{"formula": "ZrTiAg2In2", "sg": "P-4m2", "xc": "GW (G₀W₀@r2SCAN)", "remark": "doubtful: the gap is so narrow that the bands may be crossed or inverted", "computed E_gap [eV]": 0.09}
{"formula": "Cd1 Hg1 S2", "sg": "#31", "case": "cell parameters taken from CdHgSe2", "xc": "GGA-PBEsol", "computed E_gap [eV]": 0.00}
{"formula": "Al2 Mn1 V1", "sg": "#216", "xc": "PBEsol+DMFT", "computed E_gap [eV]": 0.29}
{"formula": "mercuric sulfide", "sg": "#59", "measured": "HgS (red, P3121): band gap 2.07 eV", "xc": "HSE06 hybrid DFT", "computed E_gap [eV]": 0.75}
{"formula": "C2 Ge1 Sn3", "sg": "#8", "xc": "HSE06 hybrid DFT", "computed E_gap [eV]": 0.00}
{"formula": "Si1 Sn1", "sg": "#24", "xc": "evGW@r2SCAN", "computed E_gap [eV]": 0.59}
{"formula": "Al1 Cu1 Ir1 Pd1", "sg": "#216", "case": "+1% [110] uniaxial strain", "xc": "LAK", "computed E_gap [eV]": 0.00}
{"formula": "alpha-magnesium dichloride", "measured": "band gap 9.2 eV", "xc": "HSEsol", "computed E_gap [eV]": 6.86}
{"formula": "Hf2S3Se", "sg": "Pm", "case": "-2.25% biaxial strain in the (100) plane", "xc": "r2SCAN+D3(BJ)-ATM", "computed E_gap [eV]": 0.81}
{"formula": "molybdenum", "case": "(111) biaxial strain, ε∥ = +1.6%, ε⊥ = 0", "measured": "unstrained Mo (Im-3m): band gap 0 eV (a metal, no gap)", "xc": "HSE06 hybrid DFT", "computed E_gap [eV]": 0.00}
{"formula": "Ag1 Mg1 Zn2", "sg": "#123", "case": "cell parameters taken from MgPdZn2", "xc": "vdW-DF-cx", "computed E_gap [eV]": 0.00}
{"formula": "CaC6", "sg": "R-3m", "measured": "band gap 0 eV (a metal, no gap)", "xc": "HSEsol", "computed E_gap [eV]": 0.00}
{"formula": "As1 Au1", "sg": "#63", "case": "cell parameters taken from AuSb", "xc": "BEEF-vdW", "computed E_gap [eV]": 0.00}
{"formula": "Mg3ZnO4", "sg": "Pm-3m", "case": "-4.5% uniaxial strain along [111], other dimensions held", "xc": "QSGW", "computed E_gap [eV]": 6.55}
{"formula": "Ca2 In1", "sg": "#139", "xc": "GGA-PBEsol", "computed E_gap [eV]": 0.00}
{"formula": "Ca1 Mg2 N1 Sb1", "sg": "#123", "xc": "AM05", "remark": "doubtful: the gap is so narrow that the bands may be crossed or inverted", "computed E_gap [eV]": 0.09}